{"compound": "HfS2", "system": "neutral S vacancy in a sheet, 36-atom cell", "method": "PBE", "calculated maximum bandgap in the neighbourhood of the Fermi energy [eV]": 1.471, "calculated energy gap between occupied and unoccupied states [eV]": 0.000}
{"compound": "hafnium oxysulfide", "space_group": "P213", "system": "chlorine atom occupying an oxygen lattice site (Cl_O), 1 out of 8", "method": "LDA", "calculated maximum bandgap in the neighbourhood of the Fermi energy [eV]": 2.193, "calculated energy gap between occupied and unoccupied states [eV]": 0.000}
{"compound": "Na4AgCl5", "space_group": "Immm", "system": "iodine atom occupying a chlorine lattice site (I_Cl) (site 2 of 3), 1 out of 15", "method": "LDA", "calculated maximum bandgap in the neighbourhood of the Fermi energy [eV]": 2.280, "calculated energy gap between occupied and unoccupied states [eV]": 2.280}
{"compound": "Li2HgI4", "space_group": "P-42m", "system": "neutral mercury vacancy (V_Hg), 28 atoms/cell", "method": "PBE", "calculated maximum bandgap in the neighbourhood of the Fermi energy [eV]": 1.913, "calculated energy gap between occupied and unoccupied states [eV]": 0.574}
{"compound": "Bi3SbSe3Te3", "system": "nanosheet", "method": "revPBE", "calculated maximum bandgap in the neighbourhood of the Fermi energy [eV]": 0.570, "calculated energy gap between occupied and unoccupied states [eV]": 0.570}
{"compound": "sodium yttrium sulfide", "space_group": "R-3m", "method": "HSE06@PBE", "calculated maximum bandgap in the neighbourhood of the Fermi energy [eV]": 3.365, "calculated energy gap between occupied and unoccupied states [eV]": 3.365, "lab value": "NaYS2 (R-3m): optical gap = 4.01 eV (at room temperature, from photoluminescence excitation spectra, on an Eu-doped single crystal)"}
{"compound": "Cd2HgSeTe2", "space_group": "P3m1", "system": "neutral mercury antisite on the selenium site (Hg_Se), 24 atoms/cell", "method": "PW91", "calculated maximum bandgap in the neighbourhood of the Fermi energy [eV]": 0.259, "calculated energy gap between occupied and unoccupied states [eV]": 0.142}
{"compound": "hafnium(IV) selenide", "space_group": "P-3m1", "system": "biaxially strained by -0.5% in the (0001) plane", "method": "PBE+D3(BJ)", "calculated maximum bandgap in the neighbourhood of the Fermi energy [eV]": 0.224, "calculated energy gap between occupied and unoccupied states [eV]": 0.224, "lab value": "unstrained HfSe2 (P-3m1): band gap = 1.24 eV (300 K, transmittance and thermoreflectance)"}
{"compound": "MgZnSiO4", "space_group": "Imma", "system": "neutral Si vacancy, 28-atom cell", "method": "PBE+D3", "calculated maximum bandgap in the neighbourhood of the Fermi energy [eV]": 2.275, "calculated energy gap between occupied and unoccupied states [eV]": 0.000}
{"compound": "hafnium(IV) silicate", "space_group": "Cmmm", "system": "neutral silicon vacancy (V_Si), 24 atoms/cell", "method": "PBE", "calculated maximum bandgap in the neighbourhood of the Fermi energy [eV]": 2.590, "calculated energy gap between occupied and unoccupied states [eV]": 0.000, "lab value": "undoped HfSiO4 (amorphous): band gap = 6.0 eV"}
{"compound": "Mo2SSe3", "space_group": "P3m1", "system": "chlorine atom occupying a sulfur lattice site (Cl_S), 1 out of 4", "method": "LDA", "calculated maximum bandgap in the neighbourhood of the Fermi energy [eV]": 0.477, "calculated energy gap between occupied and unoccupied states [eV]": 0.000}
{"compound": "silicon(IV) oxide", "space_group": "C2/c", "system": "germanium atom occupying a silicon lattice site (Ge_Si), 1 out of 12", "method": "HSE06@PBE", "calculated maximum bandgap in the neighbourhood of the Fermi energy [eV]": 7.273, "calculated energy gap between occupied and unoccupied states [eV]": 7.273, "lab value": "undoped SiO2 (phase not stated): band gap = 9.0 eV (300 K)"}